## BSe, sheet
r2SCAN+rVV10 results
formation energy from the elements: -0.17 eV/atom

## monoclinic WIr2 (C2/m)
GGA-PBEsol results
electronic DOS in a window of about ±0.4 eV centered on the Fermi energy: 0.809 states/eV per atom

## rhombohedral CdInSbSe (R3m)
PET-OMat-S (machine-learned potential) results
isotropic shear modulus μ (Hill approximation): 16.80 GPa
E_Hill: 43.83 GPa
single-crystal elastic constant C11: 63.95 GPa
single-crystal elastic constant C12: 25.67 GPa
single-crystal elastic constant C13: 21.71 GPa
single-crystal elastic constant C33: 69.91 GPa

## monoclinic Nb2V2CrMoAl2 (Pm), periodic 1/1 multilayer
SevenNet-0 (machine-learned potential) results
isotropic shear modulus μ (Hill approximation): 58.70 GPa
E_Hill: 158.8 GPa
maximum phonon frequency at Γ (simulation cell): 325.9 cm^-1
VRH Poisson's ratio: 0.352
longitudinal sound velocity v_l (polycrystalline): 6.202 km s⁻¹
transverse sound velocity v_t of the polycrystalline aggregate: 2.963 km s⁻¹

## trigonal PbMgSnSe3 (P3m1)
LDA results
remark: doubtful: it includes the strain energy of another functional's geometry
formation energy from the elements: -0.70 eV/atom

## CeCoGeH (P4/nmm)
SOGGA11 results
volume: 14.6 Å³ per atom
experiment: volume 15.78 Å³/atom (diffraction)

## Co8NiPd (Pmmn), 2 + 2 superlattice
EAM (force field) results
K_0: 175 GPa

## Cu2GeSTe2 (Imm2)
GGA-PBEsol results
formation energy from the elements: -0.13 eV/atom